DFT results

- alpha-MgH2 (P42/mnm), (100) surface, 13.5 Å film: PET-MAD-S 1.6+D3(BJ) (machine-learned potential) surface formation energy 0.81 J/m2
- CrPS4 (No. 12), atomically thin sheet, 2 layers: HSE06 calculated bandgap energy 2.10 eV; vs experimental value: bulk CrPS4 (C2/m): optical gap = 1.4 eV (optical absorption edge)
- YGaAl2N4 (P-42m), neutral Ga-on-Al antisite, 32-atom cell: PBE0@PBE calculated widest gap in the density of states around EF 3.623 eV, calculated HOMO-LUMO energy gap ΔEHL 3.623 eV
- HfO2 (P42/nmc), (100) surface, 16.2 Å film: HSE06@PBE calculated Eg (direct) 5.477 eV; vs experimental value: bulk HfO2 (phase not stated): smallest direct gap = 5.9 eV
- K2NiF4-type Ba2PbO4, point defect F_O (2-fold site), 25% F: GGA-PBE a-axis lattice constant 4.485 Å, cell parameter along the c axis 13.89 Å, average distance from the impurity site to its closest neighbour 2.499 Å, volume change per atom 8.774 %
- rock-salt ZrC (No. 225), point defect P_C, 1 in 16: LDA (remark: doubtful: it includes the strain energy of another functional's geometry) substitution energy E_sub -0.09 eV
- ordered W0.25Mo0.75S1.25Se0.75 (No. 8), point defect Sb_Mo (site 1 of 3), 1 in 6: PBE+D3(BJ) net magnetic moment of the simulation cell (spin only) 1 Bohr magnetons, highest spin magnetic moment among all atomic sites 0.178 Bohr magnetons
- ordered ZnSe0.5Te0.5 (No. 160): GLLB-SC calculated bandgap energy 1.01 eV; vs experimental value: ZnSe0.5Te0.5 (alloy, F-43m): band gap = 2.3 eV
- AgInOSe (No. 24): GGA-PBE (remark: doubtful) N(E) within ~0.4 eV of EF 0.067 states/eV per atom
- VS2 (No. 164), atomically thin sheet, 2 layers: LDA N(E) within ~0.2 eV of EF 0.644 states/eV per atom
- Cu3TaSeS3 (No. 160): GGA-PBEsol ΔHf -0.59 eV atom⁻¹
- TiRuO3 (No. 161): GGA-PBEsol effective mass of electrons 1.07 m₀